Computed values

r2SCAN run on (010) orthorhombic WSiC2 surface [No. 31], 6.6-Å-thick slab finished: work function = 4.7 eV
PET-OMat-S (machine-learned potential) run on orthorhombic Fe2PtPd [No. 47] finished: softest optical mode frequency at q = 0 (negative if unstable) = 102.9 cm^-1
optB88-vdW run on SnGeHf2O6, freestanding sheet (remark: doubtful) finished: valence band maximum below the vacuum level = 6.0 eV
PET-MAD-S 1.6 (machine-learned potential) run on trigonal CaAlAs [No. 156] finished: ΔHf = -0.7 eV per atom
PBEsol run on Hf [Cmcm], Zr substituting for Hf, under +0.75% of biaxial strain in the (10-10) plane, 3.12% Zr finished: lattice constant a = 3.180 Å, length of lattice vector b = 5.441 Å, unit-cell parameter c = 5.027 Å, doped-site bond distance d_avg, averaged over the 12 nearest neighbours = 3.143 Å, change in average atomic volume = 0.035 %
PBE run on orthorhombic ZrTa3Si2Ge2 [No. 69] finished: mean separation ⟨d⟩ between tantalum and its 4 closest neighbors = 2.654 Å
PET-OMAD-S (machine-learned potential) run on rhombohedral In4AlAs5 [No. 160] finished: K0 = 55 GPa
PBEsol run on InB3N2P2 [Cm] finished: ΔHf = -0.1 eV per atom
PBEsol run on ZrGe [Fm-3m], (001) surface, 5.4 Å film finished: work function = 4.4 eV
PBE run on rhombohedral InAl3O6 [No. 146], Cd_{In}, 1 out of 4 finished: total spin magnetic moment of the cell = 1 μB, max. atomic spin moment ms = 0.100 μB
PBE run on fluorite-type PtAl2 [No. 225], neutral V_{Al}, simulation box of 48 atoms finished: average outward displacement of the defect's nearest neighbors = -0.009 Å, maximum host-atom displacement = 0.052 Å
rVV10 run on monoclinic MoReS4 [No. 8] (remark: doubtful: it includes the strain energy of another functional's geometry) finished: ΔHf = -0.7 eV per atom
r2SCAN run on orthorhombic Nb2AsP [No. 44], neutral V_{Nb} (next to 2 As and 4 P), simulation box of 36 atoms finished: density of states within about 0.4 eV of the Fermi energy = 0.420 states/eV per atom
PBE+D3 run on monoclinic InBiSb6Te12 [No. 6] finished: K0 = 31 GPa
HSE06@PBE run on (001) cotunnite-type BaCl2 surface, 9.4-Å-thick slab finished: electron affinity (EA) = 1.3 eV
PET-OMAD-S (machine-learned potential) run on bct Sn [I4/mmm] finished: arithmetic mean of the Voigt and Reuss shear moduli = 7.95 GPa, E_Hill = 22.70 GPa, elastic constant C11 = 67.62 GPa, elastic constant C12 = 53.24 GPa, elastic constant C13 = 49.13 GPa, elastic constant C33 = 51.50 GPa [observed: Sn (β, I41/amd): shear modulus = 18 GPa, Young's modulus = 54 GPa]
PBE run on rock-salt PbSe [Fm-3m], (001) surface, 18.5 Å film finished: computed bandgap = 0.7 eV [observed: bulk PbSe (cubic, Fm-3m): band gap = 0.28 eV]
LAK run on orthorhombic MgSc3 [No. 44] (remark: doubtful: it includes the strain energy of another functional's geometry) finished: ΔHf = 0.0 eV per atom
PBE0 run on NaScZn4N4 [P2/m], (100) surface, 11.5 Å film finished: computed smallest valence-to-conduction band gap at the same k-point = 2.505 eV
PET-MAD-S 1.6+D3(BJ) (machine-learned potential) run on CdBiO2Cl [P21/m] finished: average volume per atom = 19 Å³ per atom [observed: volume = 18.65 Å³/atom (293 K, diffraction)]
vdW-DF-C09 run on trigonal TaNbSSe3 [No. 156], Bi_{Se} (site 2 of 6), 1 out of 18 (remark: doubtful: it includes the strain energy of another functional's geometry) finished: substitution energy = 1.7 eV
LDA run on tetragonal LaTiO3 [No. 140] finished: density of states within about 0.4 eV of the Fermi energy = 0.436 states/eV per atom
PBEsol run on orthorhombic Ge3Si5 [No. 38], neutral Si_{i}, 32-atom simulation cell, +4.5% equibiaxial strain parallel to (001) finished: maximum host-atom displacement = 0.093 Å
PBE run on MoNiSi, (110) film, about 10 Å thick (on the ordered crystal's own axes), with Nb for the outermost Mo finished: average nearest-neighbor distance ⟨dNN⟩ = 2.375 Å, thickness t measured between outermost atomic centres = 8.085 Å, substituent–host NN distance in the slab = 2.374 Å
r2SCAN run on Ga8Te3SeS4, freestanding sheet (remark: doubtful: the cell and its end members may not have kept one structure) finished: enthalpy of mixing from the two-dimensional end members Ga2SeS and Ga2TeS of the same structure type = 0.431 meV per atom
r2SCAN run on (010) monoclinic RbInBr4 surface [No. 14], 10.8-Å-thick slab finished: valence band maximum below the vacuum level = 7.1 eV
HSEsol run on orthorhombic TiO2 [No. 20], neutral V_{Ti}, simulation box of 36 atoms finished: computed energy separation between the highest filled and lowest empty states = 0.973 eV, total spin magnetic moment of the cell = 2 μB, max. atomic spin moment ms = 0.699 μB
optB88-vdW run on rhombohedral BiInSe2Te [No. 160], freestanding sheet, 3-layer-thick film (remark: doubtful) finished: electron affinity (EA) = 5.1 eV
PBE run on HfZrSi2O8 [I-4m2], B substituting for Si (site 2 of 2), 1 in 8 finished: total spin magnetic moment of the cell = 0.999 μB, max. atomic spin moment ms = 0.174 μB
vdW-DF-cx run on TiTaSi2 [P-6m2], (010) surface, 5.8 Å film finished: work function = 3.1 eV
LDA run on (111) L12 PdCu3 surface, 6.4-Å-thick slab (remark: doubtful) finished: density of states within about 0.2 eV of the Fermi energy = 0.337 states/eV per atom
MACE-MPA-0 (machine-learned potential) run on matlockite-type BiOI, freestanding sheet, number of layers: 1 (remark: doubtful: it includes the strain energy of another functional's geometry) finished: ΔHf = -1.2 eV per atom